First-principles data

Within r²SCAN, distrontium iridium tetroxide (I4/mmm) is found to have a bulk modulus B of 149 GPa. Measurements on Sr2IrO4 (I41/acd) find a bulk modulus of 162 GPa (20 K, synchrotron powder XRD in a diamond anvil cell with helium).

strontium orthovanadate (Cmce) was studied in HSE, where its magnetic moment per atom equals 0.00 Bohr magnetons per atom.

PbTi<sub>2</sub>O<sub>5</sub> (lead titanium oxide) (Pmmn) was studied in r²SCAN, where its bulk modulus B equals 55 GPa.

ZrSnSe<sub>4</sub> (zirconium tin selenide) (Imm2) was studied in r2SCAN+rVV10, where its maximum directional lattice thermal conductivity at 300 K from the Boltzmann transport equation with r2SCAN equals 5.23 W m⁻¹ K⁻¹ and its increase in lattice thermal conductivity on isotopic purification at 300 K (dispersion-corrected r2SCAN) equals 1.18 %.

Within r²SCAN, CdGa<sub>4</sub>Sb<sub>4</sub>Se (R3m) is found to have an average volume per atom of 28.9 Å^3/atom.

Within r²SCAN, InAlO3 (R-3) (temperature: 300, grain: 20) is found to have a lattice thermal conductivity along [001] at 300 K obtained by solving the BTE with r2SCAN force constants of 14.47 W m⁻¹ K⁻¹.

sarcopside ferrous orthophosphate was studied in r2SCAN+U, where its volumetric mass density equals 3.91 g/cm^3 and its energy above the convex hull of competing phases equals -26 meV per atom. Experiment gives it a density of 3.94 g/cm³ (sarcopside, calculated from X-ray cell).

Ba<sub>4</sub>Hf<sub>3</sub>TiO<sub>12</sub> (barium hafnium titanium oxide) (Amm2) was studied in Meep, on r2SCAN with the gap of HSE06, where its flat-lens zone efficiency at λ = 532 nm equals 30.1 %.